Q: What does DFT-PBEsol give for ordered Rb$_{0.25}$K$_{0.75}$H (space group No. 221)?
A: The hole effective mass (harmonic mean over directions) is 0.952 m₀, the shear modulus (VRH average) is 10.50 GPa, the polycrystalline Young's modulus (Hill) is 25.25 GPa, the highest zone-center phonon frequency of the computed cell is 657.0 1/cm, the mixing energy relative to KH and RbH in the Fm-3m structure is 6.545 meV per atom and the VRH Poisson's ratio is 0.203.

Q: What does DFT (LDA) give for MgZnSe2 (space group P3m1)?
A: The formation energy from the elements is -0.9 eV per atom.

Q: What does mBJ give for NaInO$_2$ (space group No. 166)?
A: The electron band mass is 0.43 m₀.

Task: estimate the DFT-PBEsol result for TiRhIrAl (space group No. 99) (remark: without LO-TO splitting).
Answer: highest phonon wavenumber at q = 0 (without LO–TO splitting) 365 1/cm

Q: What does PET-OMAD-S (machine-learned potential) give for sulvanite-type Cu$_3$NbSe$_4$?
A: The mean phonon thermal conductivity κ$_{ph}$ at a temperature of 300 K is 5.163 W/(m K) and the average lattice thermal conductivity of the isotopically pure crystal at 300 K is 5.232 W/(m K).

Q: What does MACE-MPA-0 (machine-learned potential) give for Ta2NbN3 (space group R32) (+1.2% biaxial strain in the (0001) plane)?
A: The volume is 11 Å³/atom.

Task: estimate the DFT-r2SCAN result for Sc4As3P (space group Pm-3m) (remark: doubtful: it includes the strain energy of another functional's geometry).
Answer: formation energy from the elements -1.6 eV per atom

Task: estimate the PET-OMAD-S (machine-learned potential) result for matlockite-type BaFI (space group P4/nmm) (remark: without LO-TO splitting).
Answer: highest phonon wavenumber at q = 0 (without LO–TO splitting) 234 1/cm

Experiment gives PbFI (P4/nmm) a volume of 26.33 Å³/atom (293 K, diffraction).
Q: What does DFT-PBEsol give for PbFCl-type PbFI?
A: The volume is 26 Å³/atom.

When unstrained AlAs (zinc blende, F-43m) is measured, the smallest direct gap is 3.03 eV (300 K).
Task: estimate the HSE06@PBE result for zinc-blende AlAs (space group No. 216) (-2.4% biaxial strain in the (110) plane, other dimensions held).
Answer: computed minimum direct band gap 3.111 eV

Measurements on unstrained BP (F-43m) find a volume of 11.68 Å³/atom (diffraction).
Q: What does DFT-PBEsol give for zinc-blende BP (-0.75% biaxial strain in the (110) plane)?
A: The volume is 11 Å³/atom.

Task: estimate the DFT-r2SCAN result for CrB-type NiB (-2.4% biaxial strain in the (100) plane).
Answer: average DOS within approximately ±0.2 eV of the Fermi level 0.278 states/eV per atom, ⟨v$_F$⟩ 4.625 10⁵ m/s, Drude ħω_p (rms average over x, y and z) 4.921 eV, (ρλ)_avg over directions 11.38 10⁻¹⁶ Ω m², energy relative to the unstrained structure 13.28 meV per atom and mean in-plane normal stress in the tension-positive convention -11.80 GPa